Computed values

## orthorhombic silver aluminium oxide(010) surface (space group No. 33), 10.3 Å thick
RPBE results
calculated smallest direct gap: 1.095 eV

## elemental silicon-II
PBEsol results
density of states within about 0.4 eV of the Fermi level: 0.344 states/eV per atom

## monoclinic NiPS₄ (space group No. 12), two-dimensional structure, 2 monolayers
LDA results
calculated band gap: 0.0 eV

## Be2CdZnTe3Se (space group Cm), (010) surface, 10.3 Å film
r2SCAN results
electron affinity: 3.4 eV

## monoclinic InGaAs₂(010) surface (space group No. 8), 8.4 Å thick
PBE results
ionization energy: 4.9 eV

## orthorhombic GaSbP₂(100) surface (space group No. 46), 9.6 Å thick
PBEsol results
work function: 4.9 eV

## L10 MnGa (space group P4/mmm), (101) surface, 13.1 Å film
PBE results
density of states within about 0.2 eV of the Fermi level: 0.584 states/eV per atom
spin polarisation near the Fermi level: -32.15 %
largest spin moment on one atom: 2.984 μB

## monoclinic Li₂ScSbS₄ (space group No. 12)
PBEsol results
calculated band gap: 1.0 eV

## orthorhombic NbW₂(100) surface (space group No. 69), 4.8 Å thick
SevenNet-0 (machine-learned potential) results
surface energy: 3.6 J/m²

## Ga3P2As (space group Imm2), (100) surface, 5.8 Å film
PET-OMAD-S (machine-learned potential) results
surface energy: 0.8 J/m²

## Mo2N (space group R-3m)
PBEsol results
lattice constant a: 2.875 Å
lattice constant c: 14.79 Å
density: 9.687 g/cm³
mean distance to the nearest neighbour: 2.129 Å
shortest distance between two atoms: 2.129 Å
measured: Mo2N (cubic, Fm-3m): density 9.46 g/cm³ (298 K)

## tetragonal Li₂MgZrO₄(100) surface (space group No. 119), 6.3 Å thick
r2SCAN+D3(BJ)-ATM results
ionization energy: 5.3 eV

## HgZnSe2 (space group P3m1)
PET-OMat-S (machine-learned potential) results
elastic constant C44: 17.24 GPa
Poisson's ratio (Hill average): 0.325
longitudinal speed of sound in a polycrystal: 3.337 km/s
transverse speed of sound in a polycrystal: 1.698 km/s
elastic Debye temperature: 188.6 K

## brucite MgH₂O₂ (space group No. 164), two-dimensional structure, 3 monolayers
PBE+D3(BJ) results
calculated smallest direct gap: 3.431 eV

## orthorhombic NaLiH₄N₂ (space group No. 43)
PET-OMAD-S (machine-learned potential) results
bulk modulus: 21 GPa

## trigonal In₃GaTeSe₃ (space group No. 156)
PBE+D3(BJ) results
lattice constant a: 4.041 Å
lattice constant c: 16.86 Å
density: 5.423 g/cm³
mean distance to the nearest neighbour: 2.652 Å
mean distance from Ga to its 4 nearest neighbours: 2.657 Å

## YSc2AlN4 (space group P2/m)
PBEsol results
remark: doubtful: the gap is so narrow that the bands may be inverted
electron effective mass: 0.19 electron masses

## rhombohedral Ge₃Si(11-20) surface (space group No. 160), 10.0 Å layer with hydrogen surface passivation
HSE06@PBE results
electron affinity: 3.3 eV

## marcasite-type iron diselenide
PBEsol results
formation energy: -0.5 eV per atom
measured: formation enthalpy -108.7 kJ/mol (powder, 298.15 K, assessed thermochemical data)

## monoclinic MgZn₅O₆ (space group No. 8)
HSE06+D3(BJ)-ATM results
calculated widest gap near the Fermi level: 2.891 eV
calculated gap between filled and empty levels: 2.891 eV

## CoAgSi4 (space group R-3m), neutral Co-on-Si antisite (10-fold site), 24-atom cell
PBE results
density of states within about 0.4 eV of the Fermi level: 0.428 states/eV per atom

## rhombohedral AlB₃P₂As₂(11-20) surface (space group No. 160), 3.4 Å thick
LDA results
ionization energy: 5.8 eV

## zinc-blende scandium(III) nitride(110) surface, 10.3 Å thick
PBE results
electron affinity: 2.1 eV

## Ga3As2Sb (space group Imm2), (100) surface, 4.1 Å film
HSE06@PBE results
calculated smallest direct gap: 2.169 eV